DFT results

[PBEsol] Mn2NdSi2 in I4/mmm, under uniaxial strain of +1% in the [001] direction: D(E) averaged from about 0.2 eV below to about 0.2 eV above EF = 1.538 states/eV per atom, degree of spin polarisation around EF = 56.93 %, maximum atom-resolved spin moment = 2.859 μ_B, ΔE vs. the undeformed cell = 0.517 meV/atom, axial stress under uniaxial loading (tensile positive) = 1.296 GPa; vs experiment: unstrained Mn2NdSi2 (I4/mmm): ordered moment 2.83 μB (for Nd, 1.6 K, neutron diffraction)
[PBE] MnCrO4 in Cmmm, under uniaxial strain of +1.6% in the [001] direction: D(E) averaged from about 0.2 eV below to about 0.2 eV above EF = 0.291 states/eV per atom, degree of spin polarisation around EF = -78.26 %, maximum atom-resolved spin moment = 2.507 μ_B, ΔE vs. the undeformed cell = 2.472 meV/atom, axial stress under uniaxial loading (tensile positive) = 5.550 GPa
[PBE] A15 trimolybdenum silicide in Pm-3n, (110) plane strained biaxially by -1% (remark: doubtful): D(E) averaged from about 0.2 eV below to about 0.2 eV above EF = 0.425 states/eV per atom
[LDA] ordered WGe0.5Si1.5 in Amm2, (001) biaxial strain, ε∥ = -2.25%, ε⊥ = 0 (remark: doubtful): D(E) averaged from about 0.2 eV below to about 0.2 eV above EF = 0.123 states/eV per atom
[LDA] Ga2NP in P-3m1: D(E) averaged from about 0.2 eV below to about 0.2 eV above EF = 0.194 states/eV per atom
[PBEsol] ZrVS4, nanosheet: D(E) averaged from about 0.2 eV below to about 0.2 eV above EF = 0.533 states/eV per atom, degree of spin polarisation around EF = 69.55 %, maximum atom-resolved spin moment = 0.890 μ_B
[PBE] Zn2Ba in Imma, (001) biaxial strain, ε∥ = -3%, ε⊥ = 0: D(E) averaged from about 0.2 eV below to about 0.2 eV above EF = 0.666 states/eV per atom
[WC] ordered Ta0.25Nb0.75W in Cmmm: D(E) averaged from about 0.2 eV below to about 0.2 eV above EF = 0.685 states/eV per atom
[r2SCAN] Pt3IrSi4 in Pm, cell parameters taken from IrNi3Si4: D(E) averaged from about 0.2 eV below to about 0.2 eV above EF = 0.181 states/eV per atom
[LDA] VRuO4 in Cmmm: D(E) averaged from about 0.2 eV below to about 0.2 eV above EF = 0.580 states/eV per atom
[PBEsol] MoIrO5 in Amm2, (001) plane strained biaxially by +1.2%: D(E) averaged from about 0.2 eV below to about 0.2 eV above EF = 0.278 states/eV per atom, ΔE vs. the undeformed cell = 5.847 meV/atom, mean in-plane stress (negative in compression) = 6.418 GPa
[WC] alpha-ThSi2-type lanthanum disilicide: D(E) averaged from about 0.2 eV below to about 0.2 eV above EF = 0.475 states/eV per atom
[PBEsol] FeMnGe in P63/mmc, (0001) plane strained biaxially by +0.5%: D(E) averaged from about 0.2 eV below to about 0.2 eV above EF = 0.815 states/eV per atom, degree of spin polarisation around EF = -0.42 %, maximum atom-resolved spin moment = 2.235 μ_B, ΔE vs. the undeformed cell = 0.959 meV/atom, mean in-plane stress (negative in compression) = 2.533 GPa
[PBEsol] Ni2InSb in Pmn21: D(E) averaged from about 0.2 eV below to about 0.2 eV above EF = 0.388 states/eV per atom
[LDA] AlB2-type ZrB2 in P6/mmm: D(E) averaged from about 0.2 eV below to about 0.2 eV above EF = 0.104 states/eV per atom
[PBEsol] tetragonal zirconium dihydride: D(E) averaged from about 0.2 eV below to about 0.2 eV above EF = 0.193 states/eV per atom, average electron speed at the Fermi level = 4.549 10⁵ m/s, Drude plasma energy ħω_p averaged over directions = 3.758 eV, in-plane Drude plasma frequency = 3.698 eV, free-carrier plasma energy in the c direction = 3.875 eV, ρ0λ averaged over transport directions = 19.18 10⁻¹⁶ Ω m²
[rSCAN] WHfO4 in P4/mmm, (110) plane strained biaxially by +2%: D(E) averaged from about 0.2 eV below to about 0.2 eV above EF = 0.737 states/eV per atom
[WC] ordered NiGe0.5Si0.5 in Pmc21: D(E) averaged from about 0.2 eV below to about 0.2 eV above EF = 0.283 states/eV per atom
[r2SCAN] WP in P-6m2: D(E) averaged from about 0.2 eV below to about 0.2 eV above EF = 0.364 states/eV per atom, average electron speed at the Fermi level = 7.027 10⁵ m/s
[PBE] germanium-II: D(E) averaged from about 0.2 eV below to about 0.2 eV above EF = 0.389 states/eV per atom, average electron speed at the Fermi level = 13.51 10⁵ m/s
[optB88-vdW] MoTiGe2 in P-6m2, (0001) biaxial strain, ε∥ = +2.4%, ε⊥ = 0: D(E) averaged from about 0.2 eV below to about 0.2 eV above EF = 0.745 states/eV per atom, average electron speed at the Fermi level = 3.145 10⁵ m/s, ΔE vs. the undeformed cell = 14.64 meV/atom, mean in-plane stress (negative in compression) = 5.430 GPa
[AM05] CoPtB2 in I-4m2: D(E) averaged from about 0.2 eV below to about 0.2 eV above EF = 0.272 states/eV per atom
[revPBE+D3(BJ)] D019 Mg0.75Cd0.25 (remark: doubtful): D(E) averaged from about 0.2 eV below to about 0.2 eV above EF = 0.276 states/eV per atom
[PBE] silver: D(E) averaged from about 0.2 eV below to about 0.2 eV above EF = 0.274 states/eV per atom, average electron speed at the Fermi level = 13.93 10⁵ m/s, VRH shear modulus G = 27.49 GPa, Young's modulus (Voigt–Reuss–Hill average) = 75.00 GPa, elastic modulus C11 = 111.9 GPa, elastic modulus C12 = 82.35 GPa; vs experiment: shear modulus 29 GPa (polycrystal, cast block, average over directions, torsion), Young's modulus 82.7 GPa (293 K, isotropic aggregate), C11 124 GPa (single crystal, 300 K), C12 89.7 GPa (single crystal, 293 K, isothermal)
[PBE+D3(BJ)] 3R-niobium diselenide, (0001) biaxial strain, ε∥ = -4.5%, ε⊥ = 0: D(E) averaged from about 0.2 eV below to about 0.2 eV above EF = 0.818 states/eV per atom, average electron speed at the Fermi level = 2.611 10⁵ m/s, ΔE vs. the undeformed cell = 58.25 meV/atom, mean in-plane stress (negative in compression) = -10.63 GPa
[LDA] zeta-Ta4C3 in R-3m: D(E) averaged from about 0.2 eV below to about 0.2 eV above EF = 0.309 states/eV per atom
[LDA] SnSi4C3Ge2 in R3m: D(E) averaged from about 0.2 eV below to about 0.2 eV above EF = 0.128 states/eV per atom
[RPBE] GaIn2Lu in P4/mmm, under uniaxial strain of +0.8% in the [100] direction: D(E) averaged from about 0.2 eV below to about 0.2 eV above EF = 0.400 states/eV per atom, average electron speed at the Fermi level = 7.732 10⁵ m/s, axial stress under uniaxial loading (tensile positive) = 0.635 GPa
[PBE] WNbS4, nanosheet, in-plane uniaxial ε = +1%, ⊥ shortest lattice translation: D(E) averaged from about 0.2 eV below to about 0.2 eV above EF = 0.449 states/eV per atom
[PBEsol] B2 W0.5Mo0.5: D(E) averaged from about 0.2 eV below to about 0.2 eV above EF = 0.517 states/eV per atom, average electron speed at the Fermi level = 6.494 10⁵ m/s
[r2SCAN] delta-Al3Pd2: D(E) averaged from about 0.2 eV below to about 0.2 eV above EF = 0.212 states/eV per atom
[PBEsol] WNbO5 in I4mm, at 4.5 GPa: D(E) averaged from about 0.2 eV below to about 0.2 eV above EF = 0.261 states/eV per atom